DFT results

rhombohedral LaGaO3 (R-3c), started as R3c by DFT-PBE => atomic volume 12.2 Å³ per atom; vs expt.: volume 11.91 Å³/atom (diffraction)
α-CsCl (Pm-3m) by optB88-vdW => atomic volume 35.5 Å³ per atom; vs expt.: volume 35.04 Å³/atom (diffraction)
Ta3VW2N6 (Pmm2), +3% biaxial strain in the (001) plane by DFT (r2SCAN) => unit-cell edge length a 2.990 Å, cell parameter along the b axis 8.762 Å, unit cell dimension c 4.917 Å, crystal density 13.48 g/cm^3, mean NN distance 2.191 Å, d$_{min}$(N–first shell) 2.184 Å
In$_{5}$Al$_{2}$PAs$_{6}$ (Imm2), -1% (001) biaxial strain by PET-OMat-S+D3(BJ) (machine-learned potential) => energy difference ΔE with respect to the unstrained lattice 1.326 meV per atom, average in-plane stress (σ$_{xx}$ + σ$_{yy}$)/2 (tensile > 0) -0.817 GPa
NaBiO$_{3}$ (R3c), initialized in the R3c phase by LAK (remark: doubtful: it includes the strain energy of another functional's geometry) => formation enthalpy -1.29 eV atom⁻¹
Sc$_{3}$Al$_{5}$N$_{8}$ (Cm) by DFT-PBE (remark: doubtful) => electron effective mass m* 1.12 m0
TiSeTe, two-dimensional crystal, lattice parameters set to MoSeTe values by DFT-PBEsol => mean NN distance 2.587 Å, vertical height h between the lowest and highest atoms 3.529 Å, average nearest-neighbor distance at the 6-coordinate Ti site 2.635 Å
PdFe (C2/m) by DFT-PBE => net spin moment 1.60 μB/atom; vs expt.: Fe0.5Pd0.5 (alloy, Fm-3m): saturation moment per atom 1.586 μB
Li$_{2}$CdSiSe$_{4}$ (I-4) by DFT-PBEsol => atomic volume 24.0 Å³ per atom
zinc-blende AlAs (F-43m), -2.4% uniaxial strain along [001] by SCAN => atomic volume 22.6 Å³ per atom; vs expt.: unstrained AlAs (F-43m): volume 22.67 Å³/atom (diffraction)
alpha-cristobalite SiO$_{2}$ (P4$_{1}$2$_{1}$2) by HSE06@PBE => calculated VBM–CBM gap 7.33 eV; vs expt.: SiO2 (phase not stated): band gap 9.0 eV (300 K)
Al2O3 (R3m), at 7.5 GPa by GLLB-SC => calculated lowest direct bandgap 7.595 eV; vs expt.: Al2O3 (α, R-3c) at ambient pressure: band gap 8.8 eV (300 K)
GeSi4C5 (I-4m2) by PET-OMat-S (machine-learned potential) => atomic volume 10.8 Å³ per atom
LiInOTe (Pmm2), -2.25% biaxial strain in (001), no Poisson relaxation by DFT-PBE (remark: doubtful) => d$_{min}$(O–first shell) 2.118 Å, first-shell O bond distance (max.) 2.141 Å
In$_{3}$Sb$_{3}$SeTe$_{8}$ (Cm), +1.6% (001) biaxial strain by PBE+D3(BJ) => unit-cell edge length a 22.17 Å, cell parameter along the b axis 4.330 Å, unit cell dimension c 10.87 Å, crystal density 6.547 g/cm^3, mean NN distance 2.944 Å, d$_{min}$(Se–first shell) 2.731 Å
NdSb (I4/mmm) by DFT-PBEsol => atomic volume 31.4 Å³ per atom; vs expt.: NdSb (Fm-3m): volume 31.54 Å³/atom (diffraction)